First-principles data

crystal & symmetry & system & observed & method & result \\
\hline
Sc2AlGaO6 & R3 & - & - & PBEsol & lattice constant a 5.123 Å; lattice constant c 13.47 Å; density 4.600 g/cm³; mean distance to the nearest neighbour 1.938 Å \\
DyCoB4 & Pbam & - & - & PBE & lattice constant a 5.891 Å; lattice constant b 11.41 Å; lattice constant c 3.381 Å \\
Hf1 O8 Ti3 & Cmmm & -0.75% strain applied along the [010] axis & - & PBEsol & lattice constant a 6.547 Å; lattice constant b 6.545 Å; lattice constant c 6.040 Å; density 5.776 g/cm³; mean distance to the nearest neighbour 1.959 Å; shortest distance from Ti to its first shell of neighbours 1.941 Å \\
nickelphosphide (trinickel phosphide) & - & - & a = 8.954, c = 4.386 Å (tI32), density 7.66 g/cm³ (X-ray) & PBE & lattice constant a 8.958 Å; lattice constant c 4.381 Å; density 7.824 g/cm³; mean distance to the nearest neighbour 2.234 Å \\
Co2 Fe1 Mn1 Ni4 & Pmm2 & - & - & PBEsol & lattice constant a 3.477 Å; lattice constant b 3.491 Å; lattice constant c 6.991 Å; density 9.068 g/cm³; mean distance to the nearest neighbour 2.451 Å; shortest distance from Ni to its first shell of neighbours 2.436 Å \\
Cu2InGaSe4 & I-4 & -3% biaxial strain in the (001) plane & - & PBE & lattice constant a 5.602 Å; lattice constant c 11.98 Å; density 5.542 g/cm³; mean distance to the nearest neighbour 2.454 Å; shortest distance from Se to its first shell of neighbours 2.423 Å; longest distance from Se to its first shell of neighbours 2.626 Å \\
S4 Sn1 Zr1 & P3̄m1 & - & - & r2SCAN+D3(BJ) & lattice constant a 3.664 Å; lattice constant c 11.76 Å; density 4.109 g/cm³; mean distance to the nearest neighbour 2.566 Å \\
RuCoNi3Al5 & Amm2 & -3% uniaxial strain along [010] & - & PBE & lattice constant a 3.033 Å; lattice constant b 3.953 Å; lattice constant c 20.36 Å; density 6.409 g/cm³; mean distance to the nearest neighbour 2.491 Å; shortest distance from Ni to its first shell of neighbours 2.491 Å \\
GeSSe & Cc & -2% uniaxial strain along [001] & unstrained GeSSe (α): density 4 g/cm³ & PBE & lattice constant a 8.318 Å; lattice constant b 8.528 Å; lattice constant c 6.045 Å; density 3.732 g/cm³; mean distance to the nearest neighbour 2.302 Å; shortest distance from Se to its first shell of neighbours 2.393 Å \\
diplatinum silicide (Pt₂Si) & I4/mmm & (001) plane strained biaxially by -1% & unstrained Pt2Si (α, ZrH2 type, I4/mmm): density 15.196 g/cm³ (at 34 at.% Si, X-ray density); unstrained Pt2Si (I4/mmm): a = 3.948, c = 5.963 Å (diffraction) & PBEsol & lattice constant a 3.891 Å; lattice constant c 6.017 Å; density 15.25 g/cm³; mean distance to the nearest neighbour 2.459 Å; shortest distance from Pt to its first shell of neighbours 2.459 Å; longest distance from Pt to its first shell of neighbours 3.009 Å \\
HfTiN2 & P4/mmm & -1.5% biaxial strain in the (001) plane & - & PBEsol & lattice constant a 3.049 Å; lattice constant c 4.390 Å; density 10.35 g/cm³; mean distance to the nearest neighbour 2.156 Å; shortest distance from Ti to its first shell of neighbours 2.156 Å; longest distance from Ti to its first shell of neighbours 2.195 Å \\
GeSi3O8 & P-4m2 & at 6 GPa & - & PBE & lattice constant a 5.281 Å; lattice constant c 7.516 Å; density 2.257 g/cm³; mean distance to the nearest neighbour 1.602 Å \\